First-principles data

When Cd4MnTe5 (alloy, F-43m) is measured, the band gap is 1.72 eV (UV-visible-NIR absorption edge). With HSE06, we obtain for Cd4MnTe5 (I-4) a calculated band gap of 1.9 eV.
With r²SCAN, we obtain for O$_5$Ti$_2$Tl$_2$ (C2/m) a volume of 16 Å³ per atom.